Computed values

zirconium chloride (#13) / SevenNet-0+D3(BJ) (machine-learned potential) / volume: 26.9 Å³ per atom [measured: volume 27.82 Å³/atom (diffraction)]
NiCoO2 (#10), biaxially strained by +2.4% in the (100) plane / AM05 / largest spin moment on one atom: 2.372 μB
rock-salt lithium chloride / DFT (LDA) / static permittivity: 10.3 [measured: static permittivity 11.05 (static)]
Ga2CoRe3V2 (#160) / DFT-PBEsol / energy of formation: -0.11 eV per atom
GaInZn3O6 (#160), uniaxial [1-100] strain of +3.6%, laterally clamped / DFT-PBEsol / hole mass (harmonic mean over directions): 0.885 m_e / energy relative to the unstrained cell: 10.58 meV/atom / uniaxial stress, positive in tension: 7.821 GPa
rock-salt caesium fluoride (#225) / r2SCAN+rVV10 / volume: 26.3 Å³ per atom [measured: volume 27.11 Å³/atom (diffraction)]
ZnHgS2 (#156), biaxially strained by -1.2% in the (0001) plane / DFT (LDA) / energy relative to the unstrained cell: 2.025 meV/atom / mean in-plane stress, positive in tension: -1.246 GPa
Mo4Se3 (R-3m) / SevenNet-0 (machine-learned potential) (remark: doubtful: it includes the strain energy of another functional's geometry) / energy of formation: 0.15 eV per atom
zinc telluride (#181) / DFT-PBEsol / shear modulus (Hill average): 29.02 GPa / Young's modulus (Hill average): 74.11 GPa / longitudinal speed of sound in a polycrystal: 3.841 km/s / transverse speed of sound in a polycrystal: 2.134 km/s / elastic Debye temperature: 241.6 K [measured: ZnTe (F-43m): shear modulus 23.4 GPa, Young's modulus 61.1 GPa, longitudinal speed of sound 3.8 km/s (298 K); ZnTe (cubic, F-43m): Debye temperature 225 K (single crystal)]
IrRu3O8 (#12) / DFT-PBE (remark: doubtful: it includes the strain energy of another functional's geometry) / energy of formation: -0.98 eV per atom
Cd2SeTe (#156), at a pressure of 8 GPa / DFT-PBEsol (remark: without LO-TO splitting) / top optical phonon: 227 cm⁻¹
IrMoGe2 (#4), -2.4% (001) biaxial strain, out-of-plane dimension fixed / DFT (r2SCAN) / density of states within about 0.2 eV of the Fermi level: 0.561 states/eV per atom
rutile GeO2 (P42/mnm), -0.8% uniaxial strain along [100] / WC / volume: 9.7 Å³ per atom [measured: unstrained GeO2 (P42/mnm): volume 9.22 Å³/atom (diffraction)]
NbTaAsP (#44), biaxially strained by -0.75% in the (001) plane / DFT (r2SCAN) (remark: doubtful: the average over energy may be far from the value at the Fermi level itself, and can even change the other way) / density of states within about 0.2 eV of the Fermi level: 0.144 states/eV per atom
potassium metaniobate (#38), relaxed from Pm / DFT-PBE / energy of formation: -2.56 eV per atom [measured: formation enthalpy -2.769 eV/atom (orthorhombic perovskite, powder, 298 K, oxide melt solution calorimetry with thermochemical cycle)]
columbium carbide (#194), constrained to the NbN lattice / PET-OMAD-S (machine-learned potential) / elastic constant C44: 128.7 GPa / Poisson's ratio (Hill average): 0.292 / longitudinal speed of sound in a polycrystal: 8.323 km/s / transverse speed of sound in a polycrystal: 4.512 km/s / elastic Debye temperature: 685.5 K [measured: unstrained NbC (Fm-3m): Debye temperature 761 K (calorimetric, per gram-atom basis, average or preferred value, low-temperature heat capacity); unstrained NbC (cubic, Fm-3m): Poisson's ratio 0.22 (293 K)]